Computed values

formula; space group; case; method; remark; result; experimental value
Sr₄Se₃; R3̄m, No. 166; -; r2SCAN+rVV10; -; "mass per unit volume 4.05 g/cm3; ΔE vs. competing phases 44 meV per atom; E_coh per atom 4.26 eV per atom; density of states at the Fermi level 0.19 per eV per atom"; -
CoAl₆Si₂; P6̄2m, No. 189; -; DFT-r2SCAN; -; E_form -0.10 eV per atom; -
CdZnTe₂; I4̄2d, No. 122; -; DFT-r2SCAN; -; "lattice thermal conductivity along the a axis at 300 K from the Boltzmann transport equation with r2SCAN 5.66 W m⁻¹ K⁻¹; lattice thermal conductivity along the b axis at 300 K (BTE, r2SCAN) 5.66 W m⁻¹ K⁻¹; lattice thermal conductivity along [001] at 300 K obtained by solving the BTE with r2SCAN force constants 5.20 W m⁻¹ K⁻¹; thermal-conductivity-weighted median phonon mean free path at 300 K from r2SCAN BTE calculations 150.5 nm; average lattice thermal conductivity κL at 300 K without isotope scattering (Boltzmann transport equation, r2SCAN) 5.59 W m⁻¹ K⁻¹; proportion of heat-carrying phonon scattering due to four-phonon interactions in an r2SCAN BTE calculation at 300 K 18.0 %"; Cd0.5Zn0.5Te (alloy, F-43m): thermal conductivity 2.473 W/(m K) (295 K, photopyroelectric diffusivity and effusivity)
MoZn₃; Pm3̄m, No. 221; -; DFT-r2SCAN; -; theoretical E_gap 0.00 eV; -
MnFe14Ga; Cmmm; (111) surface; DFT-r2SCAN; -; surface energy per unit area 2.32 J m⁻²; -
LiNiAsO4; Imma; -; r2SCAN+U; -; magnetic moment 0.00 μ_B/atom; -
Ba8In8O19; Cm; -; BSE on r2SCAN; -; "oxygen K-edge XANES linear dichroic signal 2.29 Mb; E_CBM − E_peak for the first O K-edge XANES peak (BSE) -2.5 eV"; -
AgHg₂BSe₄; I4̄, No. 82; -; r2SCANh; -; magnetic moment 0.00 μ_B/atom; -
Ca₂NiTeO₆; P2₁/c, No. 14; temperature: 300; DFT-PBEsol; -; "4ph share of the total scattering rate of heat-carrying phonons in a PBEsol phonon BTE calculation at 300 K 10.1 %; phonon mean free path at 50% cumulative lattice thermal conductivity at 300 K (BTE, PBEsol) 28.7 nm"; -
Sr₂V₃O₉; Cc, No. 9; -; HSE06, on the structure from r2SCAN+U, of the electrons alone, at long wavelengths; -; "index of refraction calculated with HSE06 1.964; birefringence at the HSE06 level 0.043"; -
BiNiIO₆; P3̄1c, No. 163; -; r2SCAN+U; without scattering by spins; "lattice thermal conductivity along the a axis at 300 K from the Boltzmann transport equation with r2SCAN+U 4.92 W m⁻¹ K⁻¹; lattice contribution to the thermal conductivity along b at 300 K (Peierls–Boltzmann equation, r2SCAN with a Hubbard U correction) 4.92 W m⁻¹ K⁻¹; r²SCAN+U Boltzmann transport lattice thermal conductivity κ_lat along [001] at 300 K 4.24 W m⁻¹ K⁻¹; lattice thermal conductivity along the most conductive direction at 300 K (BTE, r2SCAN+U) 4.92 W m⁻¹ K⁻¹; directionally averaged isotopically pure lattice thermal conductivity κ_lat at 300 K from the Boltzmann transport equation with r²SCAN+U 4.71 W m⁻¹ K⁻¹"; -
In₃Te₂(011̄2) slab; R3̄m, No. 166; -; DFT-r2SCAN; -; work function 4.26 eV; -
SrPd2Al; Pmmn; -; DFT-r2SCAN; -; E_form -0.79 eV per atom; -
CdGeTeO₆; P312, No. 149; -; DFT-r2SCAN; -; "mass per unit volume 6.30 g/cm3; ΔE vs. competing phases -41 meV per atom; E_coh per atom 4.14 eV per atom"; -
Sc₄S₃; Cmmm, No. 65; -; DFT-r2SCAN; -; bulk resistivity at room temperature 47.0 μΩ cm; -
LaAgSi₂; Cmcm, No. 63; -; G₀W₀@r2SCAN; -; "G0W0 electron lifetime at 2 eV 16.3 fs; G0W0 electron inelastic scattering length at 2 eV 2.5 nm; G0W0 electron inelastic scattering length at 5 eV 0.7 nm; hot-hole lifetime at 2 eV (G0W0) 10.0 fs; hot-hole inelastic mean free path λh at 2 eV from one-shot GW 3.88 nm"; -
Ag3ZnIn; P21/m; (10-1) surface; DFT-r2SCAN; -; surface energy per unit area 0.82 J m⁻²; -
Al₅C₃N; P6₃/mmc, No. 194; -; DFT-HSE06; -; "lattice contribution to the thermal conductivity at 300 K, maximum over all directions (Boltzmann transport, HSE06) 18.08 W m⁻¹ K⁻¹; HSE06 lattice thermal conductivity for 50 nm grains normalized to the bulk value at 300 K 56.3 %"; -
Ca3Ga2P4; C2/c; -; DFT-HSE06; -; V/N 22.4 A^3/atom; -
LaHS; P63/mmc; -; DFT-r2SCAN; -; theoretical E_gap 2.68 eV; -
GeSb₂Se₄; R3m, No. 160; -; r2SCAN+rVV10; -; E_form -0.23 eV per atom; -
Sc₂SnTe₄(100) slab; C2/m, No. 12; -; DFT-r2SCAN; -; ionisation energy 4.48 eV; -
K₃Hg₄F₁₂; Im3̄, No. 204; -; r2SCAN+rVV10; -; bulk modulus K 61 GPa; -
Ba₂SrSb₂(110) slab; P2₁/c, No. 14; -; r2SCAN+rVV10; perhaps lowered by a distortion; surface energy per unit area 0.60 J m⁻²; -
Ca₂Ga₄Si₅O₁₈; Cccm, No. 66; -; DFT-r2SCAN; -; "thermal-conductivity-weighted median phonon mean free path at 300 K from r2SCAN BTE calculations 56.7 nm; proportion of heat-carrying phonon scattering due to four-phonon interactions in an r2SCAN BTE calculation at 300 K 18.8 %"; -
MgCdSi₂P₄; I4̄, No. 82; -; r2SCAN+rVV10; -; V/N 20.9 A^3/atom; -
Ni3RhGa4; R3; -; DFT-r2SCAN; -; magnetic moment 0.00 μ_B/atom; -
Ag₆Zn₇; R3̄m, No. 166; -; DFT-r2SCAN; -; bulk modulus K 103 GPa; -
Tb₃CuO₆; P1̄, No. 2; -; r2SCAN+U; -; V/N 13.0 A^3/atom; -
MoPd₇(312̄) slab; C2/m, No. 12; -; DFT-r2SCAN; -; work function 5.00 eV; -
Te₂O₃F₂; P1̄, No. 2; -; r2SCAN+D4; -; "mass per unit volume 5.61 g/cm3; ΔE vs. competing phases -18 meV per atom"; -
InSnBr₃; R3c, No. 161; -; DFT-HSE06; -; minimum direct CB1–CB2 splitting near the CBM (HSE06, up to 5 eV) 0.27 eV; -